{"formula": "Au", "sg": "Fm-3m", "xc": "DFT (PBEsol)", "volume per atom [Å³/atom]": 17.0, "experimental value": "volume = 16.88 Å³/atom (293 K, diffraction)"}
{"formula": "iron(II) sulfide", "sg": "Pnma, #62", "xc": "PW91", "remark": "doubtful: it includes the strain energy of another functional's geometry", "structural energy difference relative to the P63/mmc form [meV/atom]": -31.40}
{"formula": "Ta2Fe3Ga", "sg": "P63/mmc, #194", "xc": "DFT (PBE)", "density ρ [g/cc]": 12.18, "mean nearest-neighbour (NN) spacing [Å]": 2.528, "length of lattice vector a [Å]": 4.863, "lattice parameter c [Å]": 7.979, "average distance from the Ta site to its 16 nearest neighbors [Å]": 2.883}
{"formula": "MgZnSiO4", "sg": "C2/m", "xc": "GLLB-SC", "remark": "doubtful", "hole effective mass mh* harmonically averaged over directions [mₑ]": 3.982}
{"formula": "SnSi2Ge3", "sg": "C222", "case": "+2% biaxial strain in the (001) plane", "xc": "DFT (PBEsol)", "length of lattice vector a [Å]": 5.844, "b lattice parameter [Å]": 17.52, "lattice parameter c [Å]": 5.646, "density ρ [g/cc]": 4.514, "mean nearest-neighbour (NN) spacing [Å]": 2.470, "distance from germanium to the closest atom in its first coordination shell [Å]": 2.436}
{"formula": "tungsten disulfide", "case": "2D sheet", "xc": "rev-vdW-DF2", "computed Eg [eV]": 1.89}
{"formula": "Al3P2As", "sg": "P3m1, #156", "xc": "DFT (PBEsol)", "length of lattice vector a [Å]": 3.917, "lattice parameter c [Å]": 9.597, "density ρ [g/cc]": 2.836, "mean nearest-neighbour (NN) spacing [Å]": 2.382, "distance from arsenic to the closest atom in its first coordination shell [Å]": 2.425, "longest center-to-vertex distance in the As coordination polyhedron [Å]": 2.454}
{"formula": "Cd2ZnF6", "sg": "Immm, #71", "xc": "rev-vdW-DF2", "length of lattice vector a [Å]": 3.804, "b lattice parameter [Å]": 5.328, "lattice parameter c [Å]": 11.09, "density ρ [g/cc]": 5.974, "mean nearest-neighbour (NN) spacing [Å]": 2.231, "distance from fluorine to the closest atom in its first coordination shell [Å]": 2.182}